First-principles data

ReB2 (rhenium diboride) (R-3m), (10-10) biaxial strain, ε = +1.6% / DFT-r2SCAN / lattice constant a 2.956 Å / lattice constant c 21.32 Å / density 12.68 g/cm³ / mean distance to the nearest neighbour 1.918 Å / shortest distance from Re to its first shell of neighbours 2.184 Å / longest distance from Re to its first shell of neighbours 2.538 Å; vs lab value: unstrained ReB2 (hexagonal, P63/mmc): density = 12.68 g/cm³ (theoretical density from lattice)
ZrAl3-type InPd3 / DFT-r2SCAN / lattice constant a 4.086 Å / lattice constant c 15.30 Å / density 11.28 g/cm³ / mean distance to the nearest neighbour 2.794 Å / shortest distance from In to its first shell of neighbours 2.798 Å / longest distance from In to its first shell of neighbours 2.890 Å
AgAlS2 (R-3m) / DFT-r2SCAN / lattice constant a 3.525 Å / lattice constant c 21.83 Å / density 4.219 g/cm³ / mean distance to the nearest neighbour 2.369 Å / shortest distance from Al to its first shell of neighbours 2.405 Å / longest distance from Al to its first shell of neighbours 2.405 Å; vs lab value: AgAlS2 (chalcopyrite, I-42d): density = 3.94 g/cm³
PdSO4 (palladium(II) sulfate) (C2/c) / DFT-PBEsol / lattice constant a 7.286 Å / lattice constant b 6.414 Å / lattice constant c 7.584 Å / density 3.871 g/cm³ / mean distance to the nearest neighbour 1.579 Å / β of the conventional cell 101.4 °; vs lab value: a = 7.84, b = 5.18, c = 7.91 Å (on the paper's own axes)
Mo2NbCN2 (Amm2) / DFT-r2SCAN / lattice constant a 2.831 Å / lattice constant b 2.913 Å / lattice constant c 15.13 Å / density 8.644 g/cm³ / mean distance to the nearest neighbour 2.192 Å
ordered Cd0.5Hg0.5S (P-4m2), under 8 GPa / DFT-HSE06 / lattice constant a 4.040 Å / lattice constant c 11.35 Å / density 6.763 g/cm³ / mean distance to the nearest neighbour 2.466 Å / shortest distance from Cd to its first shell of neighbours 2.459 Å / longest distance from Cd to its first shell of neighbours 2.461 Å
ordered In0.75Al0.25As (R3m) / DFT-r2SCAN / lattice constant a 4.241 Å / lattice constant c 41.62 Å / density 5.156 g/cm³ / mean distance to the nearest neighbour 2.568 Å / shortest distance from In to its first shell of neighbours 2.618 Å / longest distance from In to its first shell of neighbours 2.655 Å
Mn2ScSi2 (I4/mmm) / DFT-r2SCAN / lattice constant a 3.761 Å / lattice constant c 10.39 Å / density 4.768 g/cm³ / mean distance to the nearest neighbour 2.464 Å / mean distance from Mn to its 4 nearest neighbours 2.359 Å
AlTl2NaF6 (Fm-3m) / DFT-HSE06 / lattice constant a 8.416 Å / density 6.382 g/cm³ / mean distance to the nearest neighbour 2.115 Å
Cu2Ga2GeO6 (C2/m), at 9 GPa / DFT-HSE06 / lattice constant a 4.985 Å / lattice constant b 8.656 Å / lattice constant c 5.800 Å / density 5.937 g/cm³ / mean distance to the nearest neighbour 1.851 Å / mean distance from the Cu site to its 2 nearest neighbours 1.827 Å
Bi2O2Se (bismuth oxyselenide) (I4/mmm) / DFT-PBEsol / lattice constant a 3.874 Å / lattice constant c 12.15 Å / density 9.635 g/cm³ / mean distance to the nearest neighbour 2.504 Å / shortest distance from O to its first shell of neighbours 2.315 Å / longest distance from O to its first shell of neighbours 2.315 Å; vs lab value: a = 3.886, c = 12.207 Å (high-resolution X-ray diffraction)
AlAg6Mg (P4/mmm) / DFT-r2SCAN / lattice constant a 5.764 Å / lattice constant c 4.104 Å / density 8.505 g/cm³ / mean distance to the nearest neighbour 2.862 Å
WSi (P4/nmm) / DFT-r2SCAN / lattice constant a 3.170 Å / lattice constant c 5.582 Å / density 12.55 g/cm³ / mean distance to the nearest neighbour 2.568 Å
BaSiF6 (barium fluorosilicate) (R-3m), uniaxial strain ∥ [0001]: +2% / DFT-HSE06 / lattice constant a 7.221 Å / lattice constant c 7.156 Å / density 4.307 g/cm³ / mean distance to the nearest neighbour 1.833 Å / shortest distance from Ba to its first shell of neighbours 2.809 Å / longest distance from Ba to its first shell of neighbours 2.918 Å; vs lab value: unstrained BaSiF6 (TlSbF6 type, R-3m): a = 7.18, c = 7.01 Å; unstrained BaSiF6 (rhombohedral, R-3m): density = 4.29 g/cm³
In3AlP3Sb (Pmm2) / DFT-HSE06 / lattice constant a 4.226 Å / lattice constant b 8.379 Å / lattice constant c 5.967 Å / density 4.607 g/cm³ / mean distance to the nearest neighbour 2.499 Å / shortest distance from In to its first shell of neighbours 2.535 Å
InGaAlN3 (Cm), +0.8% biaxial strain in the (010) plane / DFT-r2SCAN / lattice constant a 10.94 Å / lattice constant b 3.234 Å / lattice constant c 4.666 Å / density 5.642 g/cm³ / mean distance to the nearest neighbour 1.950 Å / shortest distance from Al to its first shell of neighbours 1.889 Å